First-principles data

With HSE06+D3, we obtain for LiCrGe2O6 [P21/c] a lattice constant a of 9.466 Å, a lattice constant b of 8.659 Å, a lattice constant c of 5.296 Å and a cell angle β of 102.98 degrees. In experiments on LiCrGe2O6 (P21/c), a = 9.792, b = 8.715, c = 5.335 Å (monoclinic pyroxene, low-temperature, 2 K, neutron powder diffraction, on the paper's own axes). Calculations on RuSe2 [#205] with HSEsol yield a volume of 17.0 Å³ per atom. In experiments on it, the volume is 17.41 Å³/atom (diffraction).